Simulation summary

Pb₂Ge₃ (space group R3m, No. 160)
functional: LDA
remark: doubtful: it includes the strain energy of another functional's geometry
ΔEf: 0.2 eV atom⁻¹

ScInN2 (space group R-3m)
functional: PBEsol
ΔEf: -1.0 eV atom⁻¹

Ti₂PdRhZn₂In₂ (space group P-4m2, No. 115)
functional: r2SCAN
ΔEf: -0.4 eV atom⁻¹

ordered In₂.₅Al₀.₅P₂Bi (space group P3m1, No. 156)
functional: HSE06
remark: doubtful: it includes the strain energy of another functional's geometry
ΔEf: -0.2 eV atom⁻¹

KTaO₃ (space group Cmmm, No. 65)
functional: LDA
remark: doubtful: it includes the strain energy of another functional's geometry
ΔEf: -3.0 eV atom⁻¹
experiment: KTaO3 (perovskite, Pm-3m): formation enthalpy -1408 kJ/mol (powder, calorimetry)

ordered Hg₀.₂₅Zn₀.₇₅S₀.₇₅Te₀.₂₅ (space group R3m, No. 160)
functional: N12
remark: doubtful: it includes the strain energy of another functional's geometry
ΔEf: -0.5 eV atom⁻¹

Sc₂As (space group P4/nmm, No. 129)
functional: optB86b-vdW
ΔEf: -1.0 eV atom⁻¹

MgTiZn6 (space group P4/mmm)
functional: HSE06
remark: doubtful: it includes the strain energy of another functional's geometry
ΔEf: -0.1 eV atom⁻¹